{"compound": "monoclinic Al7CuNb2Ta", "space_group": "Cm, #8", "method": "PET-OMAD-S (machine-learned potential)", "bulk modulus [GPa]": 128}
{"compound": "Pt2Ni3Ge2Si3", "space_group": "P3m1", "system": "at 3 GPa", "method": "DFT (r2SCAN)", "relative volume change [%]": -2.295}
{"compound": "orthorhombic HfNb3O8", "space_group": "Pmmm, #47", "system": "+0.8% biaxial strain in the (001) plane", "method": "DFT (r2SCAN)", "longest Hf bond length in the first coordination shell [Å]": 2.068, "out-of-plane strain normal to (001) [%]": -0.402}
{"compound": "cubic AlO6Sr2V", "space_group": "Fm-3m, #225", "method": "CHGNet 0.3.0 (machine-learned potential)", "wavenumber of the lowest-lying optical phonon at the Brillouin zone centre (negative if imaginary) [cm-1]": 97.63}
{"compound": "MgPb", "space_group": "P4/mmm", "system": "+3.6% biaxial strain in the (001) plane", "method": "SevenNet-0 (machine-learned potential)", "remark": "doubtful: it relaxed to a cell whose proportions differ from the given one's by over 8%", "E(ε) − E(0) [meV atom⁻¹]": 2.609, "average in-plane stress (tensile positive) [GPa]": 0.261}
{"compound": "trigonal Mo2ReS8Zr", "space_group": "P3m1, #156", "system": "-1.2% biaxial strain in the (0001) plane", "method": "PBE+D3(BJ)", "out-of-plane strain normal to (0001) [%]": 0.264}
{"compound": "cubic nickel monoaluminide (NiAl)", "space_group": "P213, #198", "method": "EAM (force field)", "cell volume per atom [A^3/atom]": 14, "experiment": "NiAl (Pm-3m): volume = 11.96 Å³/atom (diffraction)"}
{"compound": "LiBiV4O12", "space_group": "P-1", "method": "DFT-PBEsol", "cell volume per atom [A^3/atom]": 12}
{"compound": "monoclinic Au2In3", "space_group": "C2/m, #12", "method": "r2SCAN+rVV10", "N(E) within ~0.2 eV of E_F [states/eV per atom]": 0.376}
{"compound": "monoclinic O8Si3Sn", "space_group": "C2, #5", "system": "-1.5% biaxial strain in the (001) plane", "method": "rigid-ion Morse (force field)", "E(ε) − E(0) [meV atom⁻¹]": 0.721, "average in-plane stress (tensile positive) [GPa]": -0.545}
{"compound": "Ga2SSe", "system": "nanosheet", "method": "RPBE", "remark": "without LO-TO splitting", "top zone-centre optical mode [cm-1]": 315}
{"compound": "GaIn5Se6", "system": "nanosheet", "method": "PBE+rVV10L", "theoretical VBM–CBM gap [eV]": 1.7}
{"compound": "monoclinic Fe2Ni2Pt", "space_group": "Cm, #8", "method": "DFT-PBEsol", "lattice parameter along the a axis [Å]": 8.421, "b lattice parameter [Å]": 2.604, "unit-cell parameter c [Å]": 6.270, "density ρ [g/cm^3]": 11.92, "mean distance to the closest neighbouring atom [Å]": 2.478, "angle between the a and c axes of the conventional cell [deg]": 120.8}
{"compound": "Li3Zn", "space_group": "Fm-3m", "method": "DFT (LDA)", "elastic constant C44 [GPa]": 27.50, "VRH Poisson's ratio": 0.328}
{"compound": "trigonal CuMnSe2", "space_group": "P3m1, #156", "method": "DFT-PBE", "theoretical VBM–CBM gap [eV]": 0.0}
{"compound": "TaVO5", "space_group": "Cmmm", "method": "DFT (r2SCAN)", "lattice parameter along the a axis [Å]": 7.278, "b lattice parameter [Å]": 9.161, "unit-cell parameter c [Å]": 7.177, "density ρ [g/cm^3]": 4.329, "mean distance to the closest neighbouring atom [Å]": 1.827}